Calculated properties

| compound | symmetry | system | theory | remark | result | measured |
|---|---|---|---|---|---|---|
| AgBiIn2S2 | I-4m2, no. 119 | - | DFT-LDA | - | density of states within about 0.2 eV of the Fermi level 0.174 states/eV per atom; shear modulus (Hill average) 11.35 GPa; Young's modulus (Hill average) 31.95 GPa; elastic constant C11 86.46 GPa; elastic constant C12 41.86 GPa; elastic constant C13 50.91 GPa | - |
| MoSi4Ti | P4/mmm, no. 123 | - | r2SCAN+SOC | - | volume 14 Å³ per atom | - |
| AgCuIn2S3Se | P1, no. 1 | - | DFT (PBEsol) | - | formation energy -0.5 eV per atom | - |
| Al7N2P4As | R3m | - | DFT (r2SCAN) | - | density 2.779 g/cm³; mean distance to the nearest neighbour 2.174 Å; lattice constant a 3.677 Å; lattice constant c 63.65 Å; mean distance from the Al site to its first shell of neighbours 2.252 Å | - |
| delafossite CuInO2 | - | uniaxially strained by -1.5% along [11-20] | hybrid DFT (HSE06) | - | lowest optical phonon at the zone centre (negative if imaginary) 125.6 cm⁻¹ | - |
| P2Pt | C2/c, no. 15 | - | DFT (r2SCAN) | - | density 8.435 g/cm³; mean distance to the nearest neighbour 2.256 Å; lattice constant a 7.006 Å; lattice constant b 5.825 Å; lattice constant c 5.830 Å; β of the conventional cell 121.7 ° | P2Pt (Pa-3): density = 9.01 g/cm³ |
| Ga | Cmcm | at 6 GPa | PET-OMat-S (machine-learned potential) | doubtful: it relaxed to a cell whose proportions differ from the given one's by over 8%; without LO-TO splitting | highest zone-center phonon frequency 203 cm⁻¹ | Ga (Cmce) at ambient pressure: highest zone-centre phonon = 246 cm⁻¹ (Raman scattering) |
| Al9Pt2Sr | P6/mmm, no. 191 | with the lattice vectors of SrCo2Al9 | hybrid DFT (HSE06) | - | computed band gap 0.0 eV | - |